Simulation summary

W₃ReS₈ in Pmm2, orthorhombic, -2.4% uniaxial strain along [001]; LDA; electronic DOS in a window of about ±0.4 eV centered on the Fermi energy: 0.233 states/eV per atom
KCo₂In₉ in P6/mmm, hexagonal; vdW-DF; electronic DOS in a window of about ±0.4 eV centered on the Fermi energy: 0.488 states/eV per atom
TiSnSe₄ in Imma, orthorhombic, -2.25% biaxial strain in the (001) plane; PBEsol; electronic DOS in a window of about ±0.4 eV centered on the Fermi energy: 0.355 states/eV per atom; ΔE vs. the undeformed cell: 6.652 meV per atom; ⟨σ_∥⟩ (tension positive): -1.944 GPa
ZrV5CN5 in P3m1, on the lattice of ZrNb5CN5; PBE; electronic DOS in a window of about ±0.4 eV centered on the Fermi energy: 0.595 states/eV per atom
iron digermanide in Fmmm, orthorhombic, +1% biaxial strain in the (110) plane; RPBE (remark: doubtful: the run may have ended in a false, metastable or unconverged electronic or spin state); electronic DOS in a window of about ±0.4 eV centered on the Fermi energy: 0.436 states/eV per atom; largest local magnetic moment (spin contribution): 1.413 Bohr magnetons; vs measured: unstrained FeGe2 (I4/mcm): ordered moment = 1.2 μB (for Fe)
brownmillerite Sr₂Fe₂O₅ in Ima2, orthorhombic, spins ferromagnetic; r²SCAN; electronic DOS in a window of about ±0.4 eV centered on the Fermi energy: 0.223 states/eV per atom; spin polarization P close to the Fermi level: -50.45 %; largest local magnetic moment (spin contribution): 3.976 Bohr magnetons; vs measured: Sr2Fe2O5 (Pnma): ordered moment = 4.5 μB (for Fe, 77 K)
W₂MoN₃ in R32, rhombohedral, R32 order with 42% unlike pairs; LDA; electronic DOS in a window of about ±0.4 eV centered on the Fermi energy: 0.521 states/eV per atom; E_rel (reference: R32 ordering, 67% unlike pairs): -1.482 meV per atom
VNbO₄ in P2₁, monoclinic, +2% uniaxial strain along [100]; PBEsol; electronic DOS in a window of about ±0.4 eV centered on the Fermi energy: 0.441 states/eV per atom; spin polarization P close to the Fermi level: 72.04 %; largest local magnetic moment (spin contribution): 1.624 Bohr magnetons; ΔE vs. the undeformed cell: 2.253 meV per atom; uniaxial stress σ (positive in tension): 3.581 GPa
WMo3 in C2/m, Immm order; TPSS; electronic DOS in a window of about ±0.4 eV centered on the Fermi energy: 0.596 states/eV per atom
hexagonal Mg₂Ni, at 10 GPa; PBE; electronic DOS in a window of about ±0.4 eV centered on the Fermi energy: 0.457 states/eV per atom
Al₄HfZrC₅ in R3m, rhombohedral, -1% biaxial strain in the (0001) plane; r²SCAN; electronic DOS in a window of about ±0.4 eV centered on the Fermi energy: 0.147 states/eV per atom; ΔE vs. the undeformed cell: 3.855 meV per atom; ⟨σ_∥⟩ (tension positive): -5.216 GPa
Zr2CN in Fd-3m; LAK; electronic DOS in a window of about ±0.4 eV centered on the Fermi energy: 0.237 states/eV per atom
Zr₆CN₅ in C2/m, monoclinic, on the lattice of Ti6CN5; PBEsol; electronic DOS in a window of about ±0.4 eV centered on the Fermi energy: 0.222 states/eV per atom
Na2Mn3VO8 in R-3m, at 8 GPa; PBEsol; electronic DOS in a window of about ±0.4 eV centered on the Fermi energy: 0.501 states/eV per atom; spin polarization P close to the Fermi level: -0.77 %; largest local magnetic moment (spin contribution): 2.561 Bohr magnetons
Ag3CuAl8 in C222; PBE (remark: doubtful); electronic DOS in a window of about ±0.4 eV centered on the Fermi energy: 0.302 states/eV per atom
HfSn₅O₆ in P-6, hexagonal; PBEsol; electronic DOS in a window of about ±0.4 eV centered on the Fermi energy: 0.179 states/eV per atom